Simulation summary

PBE+D3(BJ) predicts that Ge substituting for Sb in rhombohedral SbI3 [R-3] (under -0.5% of biaxial strain in the (0001) plane, 1 in 8) has an a-axis lattice constant of 7.356 Å, a length of lattice vector c of 20.43 Å, a doped-site bond distance d_avg, averaged over the 6 nearest neighbours of 2.909 Å and a relative variation of the volume per atom of -0.674 %. PBE+D3(BJ)+SOC gives cubic Sr2LaIn [Fm-3m] (remark: doubtful: it includes the strain energy of another functional's geometry) an energy relative to the composition-weighted average of Sr3In and La3In in their Fm-3m forms of 189.2 meV/atom. r²SCAN gives the (10-11) surface of GeSb2Se2Te2 [R-3m] (7.1 Å film) an average nearest-neighbor distance ⟨dNN⟩ of 2.631 Å, a distance between the top and bottom atomic planes of the slab of 6.966 Å and a shortest interatomic contact of 2.456 Å. GGA-PBE predicts that calcite-type scandium borate has an enthalpy of formation of -3.01 eV/atom. r²SCAN gives monoclinic HfNbNO3 [P21] a shortest interatomic contact of 1.938 Å. GGA-PBE predicts that zinc-blende aluminium phosphide [F-43m] has a mean atomic volume of 20.9 A^3/atom. revPBE predicts that trigonal In3SbBi2 [P3m1] has a compression modulus of 30 GPa. LDA gives As incorporated on the C sublattice (site 4 of 6) in trigonal TiSiC2 [P3m1] (1 in 18) (remark: doubtful) a M_tot per cell of 0.000 μ_B and a largest local spin magnetic moment μ_spin of 0.000 μ_B. r²SCAN gives the (010) surface plane of monoclinic SiSn [Cm] (6.3 Å film, hydrogen-capped) a CBM depth below vacuum of 3.36 eV. GGA-PBEsol gives tetragonal MgZnO2 [P4/mmm] a mean atomic volume of 9.6 A^3/atom. GGA-PBE gives orthorhombic ZnSn2O5 [Cmcm] an enthalpy of formation of -1.50 eV/atom. rVV10 predicts that a neutral Ge-on-Sn antisite in orthorhombic SnGeSe2 [Pmc21] (32-atom cell) has a mean radial displacement of the defect's first coordination shell (positive outward) of -0.082 Å and a maximum change in position of a host atom of 0.117 Å. PET-OMAD-S (machine-learned potential) predicts that monoclinic Mg3CdHgSSe4 [Pm] has an enthalpy of formation of -0.90 eV/atom. PBE0 gives cubic Si3As4 [P-43m] a calculated energy gap of 1.65 eV. rVV10 predicts that orthorhombic MgGe3O4 [Amm2] has an electron effective mass m* of 0.45 m_0. LAK predicts that the (110) surface of zinc-blende AlAs [F-43m] (12.2 Å film) (remark: doubtful: it includes the strain energy of another functional's geometry) has a specific surface energy of 0.89 J m-2. GGA-PBE gives α-tin(II) sulfide an a-axis lattice constant of 11.47 Å, a lattice parameter b of 4.025 Å, a length of lattice vector c of 4.424 Å, a crystal density of 4.901 g/cm³, an average nearest-neighbor distance ⟨dNN⟩ of 2.651 Å and a shortest interatomic contact of 2.651 Å. In the lab, it shows a = 11.2, b = 3.987, c = 4.334 Å (diffraction, on the paper's own axes) and a density of 5.08 g/cm³ (orthorhombic). MACE-MPA-0 (machine-learned potential) gives monoclinic InGaSeTe [C2] a VRH shear modulus G of 9.51 GPa, an E_VRH of 22.88 GPa, a Poisson's ratio (Voigt–Reuss–Hill average) of 0.203, a longitudinal sound velocity vl (polycrystalline) of 2.215 km/s, a polycrystalline transverse sound velocity of 1.352 km/s and a θD from elastic constants of 141.2 K. HSE06@PBE gives a neutral vacancy on the Cl sublattice (2-fold site) in monoclinic zirconium(IV) chloride (ZrCl4) [P2/c] (30-atom cell) a calculated largest energy gap near the Fermi level of 3.655 eV, a calculated energy of the lowest unoccupied state relative to the highest occupied state of 1.155 eV, a M_tot per cell of 1 μ_B and a largest local spin magnetic moment μ_spin of 0.316 μ_B. GGA-PBEsol predicts that a 2D form of SnGeTe3Se has an electronic density of states near the Fermi level (within about 0.4 eV) of 0.580 states/eV per atom. PBE+D3(BJ) gives a neutral vacancy on the Sb sublattice (site 3 of 4) in triclinic Sb4Se3Te3 [P1] (30-atom cell, from the pure elements) (remark: doubtful) a formation energy E_f of 1.55 eV. GGA-PBEsol gives the (100) surface plane of tetragonal CeNi2Ge2 [I4/mmm] (6.1 Å film) an average nearest-neighbor distance ⟨dNN⟩ of 2.435 Å, a distance between the top and bottom atomic planes of the slab of 4.318 Å and a shortest interatomic contact of 2.249 Å. GGA-PBEsol gives the (110) surface plane of tetragonal TiZrN2 [P4/mmm] (8.8 Å film) a specific surface energy of 1.48 J m-2. GGA-PBE predicts that the (110) surface plane of orthorhombic Ti2N2O [Cmc21] (15.6 Å film) (remark: doubtful: the cells may differ in a second way, such as a distortion that only some of them made, so their differences needn't come from the stated change) has a VBM depth below vacuum of 3.78 eV.